Simulation summary

Co1 Si4 Ti1(010) (Amm2, no. 38), 6.9 Å film by PBEsol => E_vac − EF 4.6 eV
Co1 Si1 V1 (I-4m2, no. 119), Hf incorporated on the vanadium sublattice (Hf_V), under -1% of biaxial strain in the (001) plane (on the ordered crystal's own axes), 1 in 8 by PBEsol => calculated width of the largest electronic gap close to EF 0.397 eV, calculated occupied-unoccupied gap 0.000 eV
GaAlN2 (R3m) by r²SCAN => a-axis length 3.135 Å, lattice constant c 15.36 Å, mass density 4.751 g/cc, average distance from each atom to its closest neighbor 1.902 Å, minimum nearest-neighbour distance 1.884 Å
rutile HfO2 by LDA (remark: doubtful: it includes the strain energy of another functional's geometry) => formation energy -3.8 eV per atom [observed: HfO2 (phase not stated): formation enthalpy = -1114 kJ/mol, or -3.849 eV/atom (298 K)]
3R-GaSe, nanosheet, 1 layer by LDA => EA 4.2 eV [observed: GaSe (phase not stated): electron affinity = 3.35 eV]
Y6Sc6In3Si2N13 (P1), far pair by PBEsol (remark: doubtful) => net magnetic moment of the simulation cell (spin only) 0.319 μB, maximum site-projected spin moment 0.075 μB
In6 S1 Se2 Te3, nanosheet by r²SCAN => average distance from each atom to its closest neighbor 2.689 Å, vertical height h between the lowest and highest atoms 5.712 Å, a-axis length 4.168 Å, b 21.55 Å, average bond length from Se to its 3 closest atoms 2.667 Å, average bond length from S to its 3 closest atoms 2.572 Å
C1 S1 Ti1 W1 (P-6m2, no. 187), neutral vacant W site (VW), 32-atom cell by PBEsol => density of states N(E) averaged over approximately EF ± 0.4 eV 0.418 states/eV per atom
Ge7 Si1 (R3, no. 146) by AM05 (remark: doubtful) => density of states N(E) averaged over approximately EF ± 0.4 eV 0.190 states/eV per atom
Al1 Nb1 O4(010) (Cmmm, no. 65), 6.5 Å film by HSE06@PBE => EA 3.4 eV
Cs1 I3(001) (Pnma, no. 62), 10.1 Å film by r²SCAN => calculated lowest direct band-gap energy E_dir 2.178 eV [observed: bulk Cs1 I3 (Pnma): band gap = 1.79 eV (single crystal)]
double perovskite Sr2AlTaO6 (Fm-3m), neutral Sr-on-Ta antisite, 40-atom cell by PBE => calculated width of the largest electronic gap close to EF 3.557 eV, calculated occupied-unoccupied gap 0.000 eV